Calculated properties

| compound | space group | case | method | remark | result | measured |
|---|---|---|---|---|---|---|
| Ta3NbC4 | Pm-3m, #221 | - | PET-OMat-S (machine-learned potential) | - | G_H 173.8 GPa; E_VRH 439.5 GPa; single-crystal elastic constant C11 643.0 GPa; single-crystal elastic constant C12 144.9 GPa; single-crystal elastic constant C44 136.1 GPa; ν_H 0.264 | - |
| In3Ga2AlP6 | P3m1, #156 | - | DFT (PBE) | - | m_h* (harmonic average over directions) 0.224 m_e | - |
| RuPdIrSi6 | P3m1, #156 | - | DFT (PBE) | doubtful: it includes the strain energy of another functional's geometry | heat of formation -0.31 eV atom⁻¹ | - |
| In2YAlN4 | C2, #5 | - | HSEsol | - | calculated band gap E_g 2.19 eV | - |
| ScSi2TaO8 | I-4m2 | - | DFT (PBEsol) | - | average electron effective mass 1.54 m_e | - |
| NiSiSb | Pbca | - | DFT (PBE) | - | net magnetic moment μ 0.00 μB/atom | - |
| Al3C2Si | P63/mmc, #194 | - | SevenNet-l3i5 (machine-learned potential) | doubtful: it relaxed to a cell whose proportions differ from the given one's by over 8% | heat of formation 0.23 eV atom⁻¹ | - |
| cubic BaTiO3 | - | uniaxial strain ε = +1% along [001] | DFT (PBEsol) | - | average electron effective mass 0.55 m_e | unstrained BaTiO3 (P4mm): electron mass = 6.5 m_e |
| WC | P63mc, #186 | under biaxial strain of -2% in the (0001) plane | r2SCAN meta-GGA | - | D(E) averaged from about 0.2 eV below to about 0.2 eV above E_F 0.394 states/eV per atom; strain-induced change in total energy 7.590 meV per atom; half-trace of the in-plane stress tensor (compression negative) -4.957 GPa | - |
| HfZr2TiN4 | Pmm2 | +2% biaxial strain in the (001) plane | PET-MAD-S 1.6 (machine-learned potential) | - | strain-induced change in total energy 15.49 meV per atom; half-trace of the in-plane stress tensor (compression negative) 10.64 GPa | - |
| rutile NbO2 | - | - | r2SCAN meta-GGA | - | D(E) averaged from about 0.2 eV below to about 0.2 eV above E_F 0.473 states/eV per atom | - |
| La2ScAlO6 | P4/mmm, #123 | under 5 GPa pressure | DFT (PBEsol) | - | calculated band gap E_g 2.99 eV | - |
| PtGeSb2Te5 | P3m1 | -1.5% biaxial strain in the (0001) plane | rev-vdW-DF2 | - | lattice strain Δd/d_0 of the (0001) planes 2.109 % | - |
| NaAgO | I4/mmm | started as I4/mmm | WC | - | atomic volume 17.1 Å³/atom | volume = 17.43 Å³/atom (diffraction) |
| Ti | Fm-3m, #225 | - | EAM (force field) | - | atomic volume 17.9 Å³/atom | Ti (P63/mmc): volume = 17.66 Å³/atom (diffraction) |
| ZnGePAs | R3m | - | SCAN | - | D(E) averaged from about 0.2 eV below to about 0.2 eV above E_F 0.200 states/eV per atom; Fermi velocity averaged over the Fermi surface 4.287 10⁵ m/s | - |
| HfNiGe | F-43m, #216 | under biaxial strain of +2% in the (001) plane | DFT (PBEsol) | - | strain-induced change in total energy 11.44 meV per atom; half-trace of the in-plane stress tensor (compression negative) 5.595 GPa | - |
| InAlO3 | C2/m | - | MACE-MPA-0+D3(BJ) (machine-learned potential) | - | G_H 65.71 GPa; E_VRH 171.8 GPa; ν_H 0.307; polycrystalline longitudinal sound velocity 6.693 km s⁻¹; transverse sound velocity v_t of the polycrystalline aggregate 3.530 km s⁻¹; Debye temperature from elastic wave velocities 513.9 K | - |
| diamond-cubic Ge | - | - | SCAN | - | atomic volume 22.8 Å³/atom | volume = 22.63 Å³/atom (298 K, diffraction) |
| Co2PdNiGe4 | Pm, #6 | under biaxial strain of -0.75% in the (001) plane | DFT (PBEsol) | - | maximum distance from Co to its first-shell neighbors 2.882 Å; lattice strain Δd/d_0 of the (001) planes 0.841 % | - |
| Mg2AsBr | R3m, #160 | under 2 GPa pressure | GW (G₀W₀@PBE) | - | calculated direct gap E_g,dir 0.876 eV | - |
| MgCdPb2O4 | Pm | +3.6% shear strain between [001] and [010] | DFT (PBE) | - | average electron effective mass 0.60 m_e | - |
| ScMn4Ni5Sn5 | R3m, #160 | - | DFT (PBE) | - | largest on-site spin moment 3.460 μ_B | - |
| Ba2BiTaO6 | R-3, #148 | - | MACE-MPA-0+D3(BJ) (machine-learned potential) | - | atomic volume 16.0 Å³/atom | - |